First-principles data

[r²SCAN] La2Ir3NiP4 (P-4m2): ΔEf = -1.11 eV/atom
[LDA] MnFeCo2Si2 (Pmc21), 1 + 1 superlattice: near-Fermi-level density of states (DOS, window half-width ≈ 0.4 eV) = 0.865 states/eV per atom, spin polarisation near the Fermi level = -24.55 %, largest single-site spin moment (m_max) = 2.599 μB
[HSEsol] iron dichloride (FeCl2), atomically thin sheet, two layers, parallel, Cl over Fe (remark: doubtful: the run may have ended in a false, metastable or unconverged electronic or spin state): calculated electronic band gap = 0.00 eV
[Stillinger-Weber (force field)] ordered HgSe0.25Te0.75 (P3m1): stiffness matrix element C44 = 13.72 GPa, Γ-point frequency of the computational cell's topmost phonon branch = 202.3 cm-1, νH = 0.346, polycrystalline P-wave velocity = 2.820 km/s, polycrystalline shear wave velocity = 1.369 km/s, Debye temperature derived from elastic moduli = 143.8 K
[GGA-PBEsol] ScGaInAlN4 (Pm), 1 + 1 superlattice (remark: doubtful: the cells may differ in a second way, such as a distortion that only some of them made, so their differences needn't come from the stated change): strong optical absorption onset E_onset at 10 μm⁻¹ = 3.310 eV
[HSE] MnCuCo4Sn2 (P4/mmm), 1 + 1 superlattice (remark: doubtful: it relaxed to a cell whose proportions differ from the given one's by over 8%): mean atomic volume = 14.9 Å3/atom
[PET-OMAD-S (machine-learned potential)] ordered Cs0.5Rb0.5Mg0.5Cd0.5Sb (Pm), 2 + 2 superlattice: mean atomic volume = 34.2 Å3/atom
[revTPSS] Lu2SbBi (R-3m) (remark: doubtful: it includes the strain energy of another functional's geometry): ΔEf = -1.05 eV/atom
[mBEEF] Fe3Pd2Pt2Ni (I4mm), 1 + 1 superlattice: near-Fermi-level density of states (DOS, window half-width ≈ 0.4 eV) = 0.621 states/eV per atom, spin polarisation near the Fermi level = -54.21 %, largest single-site spin moment (m_max) = 3.398 μB
[r²SCAN] magnesium silicon nitride (MgSiN2) (Cm) (remark: doubtful): hole conductivity effective mass (directional harmonic mean) = 1.311 m₀
[PBEsol+DMFT] NiIr2Si2 (P-3m1): largest lasting magnetic moment of any d shell in the paramagnetic regime = 0.094 μB, largest instantaneous d-shell magnetic moment = 0.984 μB, ratio of the quasiparticle effective mass to the band mass = 1.111
[PET-OMat-S (machine-learned potential)] FeNiZn4Ag2 (P4/mmm): K0 = 103 GPa
[GGA-PBEsol] ordered LuTa0.5Nb0.5O4 (C2), 1 + 1 superlattice: average ε∞ = 4.954, orientationally averaged refractive index in the long-wavelength limit = 2.226
[HSE] PtCoO2 (R-3m) (remark: doubtful: it includes the strain energy of another functional's geometry): ΔEf = -1.11 eV/atom
[optB88-vdW] TiNb (Pmmn): calculated electronic band gap = 0.00 eV
[GGA-PBEsol] Mn2CoSn (F-43m) (remark: doubtful): net magnetization = 0.75 μB per atom; vs observed: saturation moment per atom 0.745 μB (polycrystal, 5 K, SQUID)